Simulation summary

Q: What does GGA-PBE give for LuNiB4 [Pbam]?
A: The volume is 9.3 Å³ per atom.

Task: estimate the PBE+D3 result for AuCu3-type Bi3La.
Answer: density of states within about 0.2 eV of the Fermi level 0.559 states/eV per atom, shear modulus (Hill average) 9.37 GPa, Young's modulus (Hill average) 26.56 GPa, elastic constant C11 56.10 GPa, elastic constant C12 52.77 GPa and elastic constant C44 23.84 GPa

Task: estimate the GGA-PBE result for cubic AlO6ScY2 [Fm-3m].
Answer: mean electron mass 0.50 electron masses

Q: What does GGA-PBEsol give for Ni8GeSi7 [Pm] (+3% biaxial strain in the (100) plane, other dimensions held)?
A: The calculated band gap is 0.00 eV.

Q: What does GGA-PBEsol give for hexagonal zinc sulfide [P63mc] ((11-20) plane strained biaxially by +0.8%)?
A: The calculated band gap is 2.00 eV.
In the lab, unstrained ZnS (phase not stated) shows a band gap of 3.7 eV (0 K).

Q: What does r2SCAN+D3(BJ) give for rhombohedral CdPSe3 [R-3] ((0001) plane strained biaxially by +1%)?
A: The calculated band gap is 1.55 eV.
When unstrained CdPSe3 (R-3) is measured, the band gap is 2.29 eV.

Q: What does GGA-PBE give for orthorhombic Ni3Pd2RuSi3 [Amm2] ((001) plane strained biaxially by -1.5%)?
A: The density of states within about 0.2 eV of the Fermi level is 0.441 states/eV per atom.

Task: estimate the r2SCAN+rVV10 result for rhombohedral O6PbSc2Ti [R32] (6 GPa).
Answer: volume 12.1 Å³ per atom

Q: What does SevenNet-0 (machine-learned potential) give for rhombohedral Mn2O6TiZr [R3] (remark: not the ground state)?
A: The lowest optical phonon at the zone centre (negative if imaginary) is 107.1 cm⁻¹.

Task: estimate the PET-OMat-S (machine-learned potential) result for tetragonal CsMn2P2 [I4/mmm] ((110) plane strained biaxially by -0.75%).
Answer: volume 21.4 Å³ per atom
When unstrained CsMn2P2 (I4/mmm) is measured, the volume is 23.87 Å³/atom (diffraction).

Task: estimate the PET-OMAD-S (machine-learned potential) result for delta-MoN [P63mc] (+0.5% uniaxial strain along [0001]).
Answer: volume 9.8 Å³ per atom
In the lab, unstrained MoN (P63mc) shows a volume of 10.01 Å³/atom (diffraction).

Task: estimate the SCAN result for a freestanding sheet of In6SSe5 (remark: doubtful).
Answer: electron affinity 4.39 eV

Q: What does GGA-PBEsol give for GeRuSe4 [Cmmm] (remark: doubtful: it includes the strain energy of another functional's geometry)?
A: The energy of formation is 0.01 eV per atom.

Task: estimate the MACE-MPA-0+D3(BJ) (machine-learned potential) result for tetragonal O4PaY [I41/amd].
Answer: energy of formation -3.96 eV per atom

Task: estimate the r²SCAN result for body-centered cubic silver.
Answer: volume 17.5 Å³ per atom
In experiments on Ag (Fm-3m), the volume is 16.87 Å³/atom (diffraction).

Q: What does MACE-MPA-0 (machine-learned potential) give for tetragonal Ba3O6Sc2 [I4/mmm]?
A: The elastic constant C44 is 39.87 GPa, the Poisson's ratio (Hill average) is 0.303, the longitudinal speed of sound in a polycrystal is 5.387 km/s, the transverse speed of sound in a polycrystal is 2.866 km/s and the elastic Debye temperature is 368.5 K.